formula & symmetry & case & functional & atomic volume [Å^3/atom] & measured \\
\hline
CdSc2In & C2/m & - & DFT-r2SCAN & 22.1 & - \\
K2PtC2 & P-3m1 & - & DFT-PBEsol & 23.2 & - \\
ordered WSe0.25S0.75Te & Pm & - & optB88-vdW & 23.0 & - \\
CaSn2 & P-3m1 & - & DFT-HSE06 & 30.5 & - \\
GaSbSeTe2 & C2/m & - & BEEF-vdW & 34.8 & - \\
Zn2Cu3Ge & R-3m & - & DFT (LDA) & 12.9 & - \\
L12 ZrIr3 & Pm-3m & - & r²SCAN+rVV10 & 15.4 & volume 15.33 Å³/atom (diffraction) \\
Cs2PuBr6 & P-3m1 & - & PET-OMat-S (machine-learned potential) & 41.0 & - \\
ordered Si0.5Ge0.25Sn0.25 & P3m1 & at 1.5 GPa & PET-OMat-S (machine-learned potential) & 24.2 & - \\
ordered In0.25Ga0.75Te0.5S0.5 & P3m1 & - & DFT (LDA) & 25.5 & - \\
germanium(IV) selenide & P6_3mc & - & optB88-vdW & 23.2 & - \\
Ca2MgO3 & Immm & - & DFT-PBEsol & 12.2 & - \\
ruthenia & P4_2/mnm & +1.5% biaxial strain in the (110) plane & DFT-HSE06 & 10.4 & unstrained RuO2 (P42/mnm): volume 10.45 Å³/atom (diffraction) \\
Sr2RuH6 & Fm-3m & +3% biaxial strain in the (001) plane & DFT (LDA) & 12.0 & unstrained Sr2RuH6 (Fm-3m): volume 12.19 Å³/atom (diffraction) \\
AlGaSSe2 & R3m & - & r²SCAN+D3(BJ) & 21.8 & - \\
MgAgBi & P4/nmm & - & rMS-RPBEl & 23.8 & - \\